Ba₂LaSi₂O₂N₂F₅ (I4̄) was studied in DFT-r2SCAN, where its V/N equals 15 Å^3/atom.

Within r2SCAN+rVV10, K₂NiC₂ (P3̄m1) is found to have a V/N of 22 Å^3/atom.

Within PBE0, ThB₂O₅ (P321) is found to have a V/N of 9 Å^3/atom. In experiments on ThB2O5 (C2/c), the volume is 12.59 Å³/atom (diffraction).

Ba₂BS₆ (P2₁/c) was studied in r2SCAN+rVV10, where its V/N equals 25 Å^3/atom. Measurements on it find a volume of 25.32 Å³/atom (296 K, diffraction).